Simulation summary

Q: What does hybrid DFT (HSE06) give for SnS6 (P-1)?
A: The theoretical band gap Eg is 1.6 eV.

Task: estimate the hybrid DFT (HSE06) result for CaV2TcO8 (C2/m).
Answer: theoretical band gap Eg 2.9 eV

Q: What does r2SCAN+U give for h-LuMnO3 (P6_3cm)?
A: The theoretical band gap Eg is 1.3 eV.
In experiments on LuMnO3 (P63cm), the band gap is 1.1 eV (single crystal, onset of optical conductivity).

Task: estimate the r2SCAN+U result for SrMnSi2O6 (I4/m).
Answer: theoretical band gap Eg 3.9 eV

Q: What does DFT (r2SCAN) give for Cr2Mn2Ir3Pt (Pmm2)?
A: The theoretical band gap Eg is 0.0 eV.

Task: estimate the GW (G0W0 from r2SCAN) result for Al7O2F17 (Cc).
Answer: theoretical band gap Eg 9.0 eV

Q: What does hybrid DFT (HSE06) give for BiPt2O4 (I4_1/a)?
A: The theoretical band gap Eg is 0.0 eV.

Task: estimate the r2SCAN+rVV10 result for B2O2S (P1).
Answer: theoretical band gap Eg 4.2 eV